{"compound": "InAl5P2As4", "space_group": "P3m1", "system": "at 2 GPa", "method": "GGA-PBEsol", "mean atomic volume [A^3/atom]": 22.3}
{"compound": "CeSn", "space_group": "Pm-3m", "method": "HSE03", "mean atomic volume [A^3/atom]": 30.1}
{"compound": "Sr₂CaMgCl₈", "space_group": "Cmmm, no. 65", "method": "r²SCAN", "mean atomic volume [A^3/atom]": 29.1}
{"compound": "SrZn2InGe", "space_group": "I4mm", "method": "PET-OMAD-S (machine-learned potential)", "mean atomic volume [A^3/atom]": 21.5}
{"compound": "Mn₃Pt", "space_group": "P4̄m2, no. 115", "method": "MACE-MPA-0 (machine-learned potential)", "remark": "doubtful", "mean atomic volume [A^3/atom]": 13.5, "measured": "Mn3Pt (Pm-3m): volume 14.08 Å³/atom (diffraction)"}
{"compound": "ZrSeTe", "space_group": "P2₁/m, no. 11", "system": "at p = 4 GPa", "method": "r²SCAN+D3(BJ)", "mean atomic volume [A^3/atom]": 25.7}
{"compound": "Fe2Si", "space_group": "P-3m1", "system": "-0.8% uniaxial strain along [0001]", "method": "SevenNet-l3i5 (machine-learned potential)", "mean atomic volume [A^3/atom]": 10.7}
{"compound": "neptunium disilicide", "space_group": "C2/c, no. 15", "system": "(010) plane strained biaxially by +3%", "method": "GGA-PBEsol", "mean atomic volume [A^3/atom]": 18.5}
{"compound": "InAl3Sb2As2", "space_group": "R3m", "system": "-2.25% biaxial strain in the (0001) plane", "method": "HSE", "mean atomic volume [A^3/atom]": 26.4}
{"compound": "FeCo₂Ni", "space_group": "I4̄m2, no. 119", "system": "(001) plane strained biaxially by -0.8%", "method": "r²SCAN", "mean atomic volume [A^3/atom]": 10.9}
{"compound": "Mg2Sc2Ti", "space_group": "I4/mmm", "method": "PET-MAD-S 1.6 (machine-learned potential)", "mean atomic volume [A^3/atom]": 22.4}
{"compound": "Ga₅P₂AsSb₂", "space_group": "R3m, no. 160", "method": "GGA-PBEsol", "mean atomic volume [A^3/atom]": 23.9}
{"compound": "ScCo₂Ga", "space_group": "Cmcm, no. 63", "method": "GGA-PBEsol", "mean atomic volume [A^3/atom]": 13.5}
{"compound": "Ag₄Si₂TeSe₅", "space_group": "Cm, no. 8", "method": "PET-MAD-S 1.6 (machine-learned potential)", "mean atomic volume [A^3/atom]": 25.6}
{"compound": "CuSbF6", "space_group": "P-31c", "method": "rev-vdW-DF2", "mean atomic volume [A^3/atom]": 13.8}
{"compound": "Mg3Y2Lu2Co2", "space_group": "P2/m", "method": "GGA-PBEsol", "mean atomic volume [A^3/atom]": 22.4}
{"compound": "CsHgTlCl₆", "space_group": "P312, no. 149", "method": "GGA-PBEsol", "mean atomic volume [A^3/atom]": 34.4}
{"compound": "Ta2NbN3", "space_group": "P-6", "system": "-1.5% biaxial strain in the (0001) plane", "method": "GGA-PBEsol", "mean atomic volume [A^3/atom]": 11.0}
{"compound": "TiCo2IrSi5", "space_group": "P3m1", "system": "+0.5% biaxial strain in the (0001) plane", "method": "MS-PBEl", "mean atomic volume [A^3/atom]": 14.1}
{"compound": "BiPTe₂S₄", "space_group": "P1, no. 1", "method": "GGA-PBEsol", "mean atomic volume [A^3/atom]": 27.3}
{"compound": "Ta₃TiRh₄Cu₁₆", "space_group": "P4̄3m, no. 215", "system": "at p = 6 GPa", "method": "r²SCAN", "mean atomic volume [A^3/atom]": 12.3}
{"compound": "LaPdPtGe₂", "space_group": "F222, no. 22", "system": "I4̄m2 ordering", "method": "MACE-MPA-0 (machine-learned potential)", "mean atomic volume [A^3/atom]": 19.7}
{"compound": "Sc₆WO₁₂", "space_group": "R3̄, no. 148", "system": "(0001) plane strained biaxially by -2.4%", "method": "HSE", "mean atomic volume [A^3/atom]": 11.0, "measured": "unstrained Sc6WO12 (R-3): volume 11.66 Å³/atom (diffraction)"}
{"compound": "Sn₂Si₇C", "space_group": "R3m, no. 160", "method": "PET-OMat-S (machine-learned potential)", "mean atomic volume [A^3/atom]": 20.9}